DFT results

delafossite PdCoO₂, neutral Pd antisite on the Co site, 28-atom cell by PBE (remark: doubtful: the average over energy may be far from the value at the Fermi level itself, and can even change the other way) => DOS near EF (about ±0.4 eV) 0.358 states/eV per atom
Th₃Au₄ [R3̄], neutral Au self-interstitial, 28-atom cell by r2SCAN+D3(BJ)-ATM => DOS near EF (about ±0.4 eV) 0.765 states/eV per atom
V₂W₂S₇Se [Pm] by LDA+SOC (remark: doubtful) => DOS near EF (about ±0.4 eV) 0.466 states/eV per atom
Ir₂PtNiSi₄ [Pm], neutral Si vacancy (site 3 of 4), 32-atom cell by vdW-DF-C09 => DOS near EF (about ±0.4 eV) 0.300 states/eV per atom
Zr4CN3 [Pmmm], neutral N interstitial, 32-atom cell by LDA => DOS near EF (about ±0.4 eV) 0.279 states/eV per atom
Au3CuSn4 [P-3m1] by PBE => DOS near EF (about ±0.4 eV) 0.348 states/eV per atom
PtAs2 [P-3m1], neutral As-on-Pt antisite, 27-atom cell by r2SCAN+rVV10 => DOS near EF (about ±0.4 eV) 0.422 states/eV per atom
TaN [P6₃/mmc], S atom occupying a N lattice site, 6.25% S by rev-vdW-DF2 => DOS near EF (about ±0.4 eV) 0.256 states/eV per atom
HfZrTi₂Si₈ [Cm], Nb atom occupying a Ti lattice site, 1 in 4 by r2SCAN => DOS near EF (about ±0.4 eV) 0.299 states/eV per atom
LiFeAs [P4/nmm] by PBEsol => DOS near EF (about ±0.4 eV) 0.669 states/eV per atom, spin polarisation near the Fermi level -25.25 %, max. atomic spin moment ms 0.314 Bohr magnetons
Re4As6S3 [R3m] by LDA (remark: doubtful) => DOS near EF (about ±0.4 eV) 0.099 states/eV per atom
Si7C2Ge5 [R3m] by GFN1-xTB (tight binding) => DOS near EF (about ±0.4 eV) 0.076 states/eV per atom
AgTa₂Sb₃ [P4̄m2], Pt atom occupying an Ag lattice site, 1 in 4 by PBE => DOS near EF (about ±0.4 eV) 0.514 states/eV per atom
Hf3CrN4 [P4/mmm] by PBEsol => DOS near EF (about ±0.4 eV) 0.340 states/eV per atom, spin polarisation near the Fermi level 11.63 %, max. atomic spin moment ms 2.574 Bohr magnetons
SnSi4C3Ge2 [Cm], Al substituting for Si (site 4 of 4), 1 in 12 by PBEsol => DOS near EF (about ±0.4 eV) 0.184 states/eV per atom
Si₄GeC₃ [P4̄3m], P atom occupying a Ge lattice site, 1 in 4 by r2SCAN+rVV10 => DOS near EF (about ±0.4 eV) 0.041 states/eV per atom
rock-salt HfN by LDA => DOS near EF (about ±0.4 eV) 0.300 states/eV per atom, arithmetic mean of the Voigt and Reuss shear moduli 180.5 GPa, modulus of elasticity (Hill average) 453.1 GPa, single-crystal elastic constant C11 711.6 GPa, single-crystal elastic constant C12 107.2 GPa, single-crystal elastic constant C44 126.1 GPa; vs experiment: shear modulus = 202 GPa (cubic), Young's modulus = 464 GPa (NaCl type), C11 = 679 GPa (rock salt), C12 = 119 GPa (295 K, neutron scattering), C44 = 150 GPa (rock salt)
B₄N₃P [Cm], C atom occupying a N lattice site (site 2 of 3), 1 in 15 by GFN1-xTB (tight binding) => DOS near EF (about ±0.4 eV) 0.103 states/eV per atom
Ge₂Sn [P3m1], In atom occupying a Sn lattice site (site 2 of 2), 1 in 8 by PBE => DOS near EF (about ±0.4 eV) 0.144 states/eV per atom
HfZrW₄ [F4̄3m], Ti atom occupying a Hf lattice site, 1 in 4 by PBE => DOS near EF (about ±0.4 eV) 0.490 states/eV per atom
TiNb₂TaC₄ [P2/m], neutral Nb vacancy (site 1 of 2), 32-atom cell by r2SCAN => DOS near EF (about ±0.4 eV) 0.256 states/eV per atom
Pt₂NiCuAl₄ [C2], Zn atom occupying a Pt lattice site (next to 8 Al, 2 Cu, 1 Ni and 3 Pt), 1 in 8 by PBE => DOS near EF (about ±0.4 eV) 0.291 states/eV per atom
Ni₂B [I4/mcm], Cu atom occupying a Ni lattice site, 1 in 16 by LDA => DOS near EF (about ±0.4 eV) 0.574 states/eV per atom
TiNb₂AlC₂ [P3m1], neutral Nb vacancy (site 1 of 4), 48-atom cell by PBEsol => DOS near EF (about ±0.4 eV) 0.355 states/eV per atom
CaAl₂Si₂ [P3̄m1], Ga atom occupying an Al lattice site, 25% Ga by LDA => DOS near EF (about ±0.4 eV) 0.164 states/eV per atom
C49 TiSi₂ [Cmcm] by LDA => DOS near EF (about ±0.4 eV) 0.280 states/eV per atom
Sn₂ZrTiS₈ [P2/m] by r2SCAN => DOS near EF (about ±0.4 eV) 0.099 states/eV per atom
Mg₂LaNi [Cmcm] by PBEsol => DOS near EF (about ±0.4 eV) 0.616 states/eV per atom
SnPtSe₄ [P3̄m1], Zr atom occupying a Sn lattice site, 1 in 4 by optB88-vdW => DOS near EF (about ±0.4 eV) 0.258 states/eV per atom
NiRuSi₄ [P4/mmm] by RPBE (remark: doubtful) => DOS near EF (about ±0.4 eV) 0.364 states/eV per atom
Ta₂Nb₄CN₂ [C2], Pb atom occupying a Nb lattice site (site 1 of 2), 25% Pb by TPSS => DOS near EF (about ±0.4 eV) 0.464 states/eV per atom
HfZrN₂ [P3̄m1], neutral N vacancy (next to 3 Hf and 3 Zr), 32-atom cell by vdW-DF-C09 => DOS near EF (about ±0.4 eV) 0.307 states/eV per atom